Calculated properties

Compound & Symmetry & Case & experiment & Functional & Remark & Result \\
\hline
ordered PbTe$_{0.25}$S$_{0.75}$ & Pm$\bar{3}$m & - & - & rev-vdW-DF2 & doubtful: the cell and its end members may not have kept one structure & energy of mixing from PbS and PbTe in the Fm-3m structure 72.04 meV/atom \\
TaVNb$_2$O$_{10}$ & P1 & - & - & r2SCAN meta-GGA & doubtful: it includes the strain energy of another functional's geometry & formation energy -2.84 eV per atom \\
(100) CeRuPO surface & P4/nmm & 6.0-Å-thick slab & - & DFT (PBEsol) & - & spin polarisation near the Fermi level 59.97 %; largest spin moment on one atom 0.418 μB \\
LaTeCl & Pnma & point defect V$_{Cl}^{×}$, pure-element reservoirs, 24-atom supercell & - & SevenNet-l3i5 (machine-learned potential) & - & formation energy 2.79 eV \\
HfFeGe & P$\bar{6}$2m & - & - & r2SCAN meta-GGA & doubtful & spin polarisation near the Fermi level -63.57 %; largest spin moment on one atom 2.285 μB \\
(110) Co$_2$CdSi surface & P4/mmm & 3.9-Å-thick slab & - & DFT (PBE) & - & work function 4.53 eV \\
HfZrGe2O8 & I-4 & Al substituting for Ge (site 2 of 2), 1 in 4 & - & DFT (PBE) & doubtful: it includes the strain energy of another functional's geometry & substitution energy -1.79 eV \\
InTeI & - & sheet & - & HSE06@PBE & - & computed widest gap near the Fermi level 2.745 eV; computed gap between filled and empty levels 2.745 eV \\
ScAlN2 & P4/mmm & (110) surface, 8.6 Å film & - & PET-OMat-S (machine-learned potential) & - & surface energy 0.98 J/m² \\
cubic CsO4Cl & F-43m & (110) surface, 8.6 Å film & - & DFT (PBE) & doubtful: the cell's symmetry or starting geometry may have kept it from a lower structure & ionization energy 6.62 eV \\
Al5CoPt3Ru & Amm2 & - & - & DFT (PBE) & - & density of states within about 0.4 eV of the Fermi level 0.397 states/eV per atom; spin polarisation near the Fermi level 6.50 %; largest spin moment on one atom 0.487 μB \\
L12 Ni3Fe & Pm-3m & (111) surface, 4.0 Å film & - & PW91 & doubtful: it includes the strain energy of another functional's geometry & surface energy 1.96 J/m² \\
chalcopyrite MgSiN$_2$ & - & - & MgSiN2 (Pna21): smallest direct gap 6.35 eV (film, optical transmittance) & TPSS & - & computed smallest direct gap 3.689 eV \\
ordered MgGe$_{0.5}$Si$_{0.5}$N$_2$ & P2$_1$ & - & - & r2SCAN meta-GGA & - & volume 11.1 Å³ per atom \\
LiZnP & - & (110)-oriented film, thickness t ≈ 14 Å & - & HSE06@PBE & - & computed band gap 1.87 eV \\
(11$\bar{2}$0) NaYbS$_2$ surface & R$\bar{3}$m & 5.8-Å-thick slab & - & DFT (PBEsol) & 4f levels left out & electron affinity 2.83 eV \\